DFT results

DFT (PBEsol) run on TiSnO4 (Cmm2) finished: E_f = -2.40 eV/atom
r2SCAN meta-GGA run on TaNb2VTe8 (P-1) finished: E_f = -0.48 eV/atom
r²SCAN+rVV10 run on ordered Mg0.4Cd0.2Zn0.4Se (Cmc21) finished: E_f = -1.05 eV/atom
HSE06 hybrid DFT run on BaSbTe3 (P212121) finished: E_f = -0.90 eV/atom
r2SCAN meta-GGA run on Ag2GeSeS2 (Cc) finished: E_f = -0.27 eV/atom
r2SCAN meta-GGA run on ZnSnSbP (Cc) finished: E_f = -0.17 eV/atom
DFT (PBEsol) run on Ni2GaAl2 (P-3m1) finished: E_f = -0.56 eV/atom
r2SCAN meta-GGA run on Mg5FeRh6 (Immm) finished: E_f = -0.44 eV/atom
r²SCAN+U run on monoclinic Fe2(SO4)3 finished: E_f = -1.60 eV/atom [measured: formation enthalpy -2585.2 kJ/mol (monoclinic, 298.15 K, acid solution calorimetry)]
r2SCAN meta-GGA run on NaMn2Cl6 (C2/m) finished: E_f = -1.60 eV/atom
r2SCAN meta-GGA run on Ag2AlBS4 (I-4) finished: E_f = -0.62 eV/atom
r2SCAN meta-GGA run on NdZnSbO (P4/nmm) finished: E_f = -1.85 eV/atom
r2SCAN meta-GGA run on Ag7Cd (Fm-3m) finished: E_f = -0.02 eV/atom
r2SCAN meta-GGA run on Mg4Nb2O9 (P-3c1) finished: E_f = -3.02 eV/atom [measured: formation enthalpy -4424 kJ/mol, or -3.057 eV/atom (powder, DSC heat of reaction of MgO with Nb2O5)]
r2SCAN meta-GGA run on PrCu2Si2 (I4/mmm) finished: E_f = -0.61 eV/atom
r2SCAN meta-GGA run on Sc6NiTe2 (P-62m) finished: E_f = -0.74 eV/atom
r2SCAN meta-GGA run on Mg6Cu16Si7 (Fm-3m) finished: E_f = -0.19 eV/atom
r2SCAN meta-GGA run on K2NaTiOF5 (I4mm) finished: E_f = -3.31 eV/atom
r²SCANh run on Tl2Cu2SnS4 (Ibam) finished: E_f = -0.45 eV/atom
r2SCAN meta-GGA run on hexagonal Laves phase TaCr2 finished: E_f = 0.07 eV/atom [measured: TaCr2 (phase not stated): formation enthalpy -6.45 kcal/mol (298 K)]
r²SCANh run on Mg2Ge3O8 (C2/m) finished: E_f = -2.20 eV/atom
r²SCANh run on wallisite (TlPbCuAs2S5) finished: E_f = -0.38 eV/atom
r2SCAN meta-GGA run on Sr4TlSn3 (Pmm2) finished: E_f = -0.74 eV/atom
r2SCAN meta-GGA run on Hf3CS3 (P21/m) finished: E_f = -1.63 eV/atom